Tl9HoTe6 (I4/m); r2SCAN+rVV10; average volume per atom: 32 Å3/atom
ScFe15Pt40 (P1); r²SCAN; average volume per atom: 15 Å3/atom
La2NI2 (R-3m); r2SCAN+rVV10; average volume per atom: 30 Å3/atom
Mg2Ge3O8 (P4332); HSE06; average volume per atom: 11 Å3/atom
orthorhombic caesium calcium iodide; r2SCAN+rVV10; average volume per atom: 45 Å3/atom
KAuCd2 (R3m); r²SCAN; average volume per atom: 31 Å3/atom
γ-orthorhombic elemental boron; r²SCAN; average volume per atom: 7 Å3/atom; vs measured: B (R-3m): volume 7.87 Å³/atom (diffraction)
Sr2IrZnH (R3m); rev-vdW-DF2; average volume per atom: 25 Å3/atom